First-principles data

Formula	Symmetry	System	measured	Method	Result
K3Nb2BiO9	P-3m1	neutral K vacancy (site 2 of 2), 30-atom cell	-	HSE06	calculated widest band gap in the vicinity of the Fermi level 2.143 eV; calculated electronic gap between occupied and empty levels 0.000 eV; net μ_spin per cell 1 μB; largest atomic spin magnetic moment 0.195 μB
Zn4MgO5	Immm, no. 71	nickel-for-zinc substitution (NiZn) (site 2 of 2), 1 in 20	Mg0.2Zn0.8O (wurtzite, P63mc): band gap = 3.58 eV (film, 300 K, UV-Vis transmittance and reflectance)	GW (G0W0@r²SCAN)	calculated widest band gap in the vicinity of the Fermi level 3.139 eV; calculated electronic gap between occupied and empty levels 3.139 eV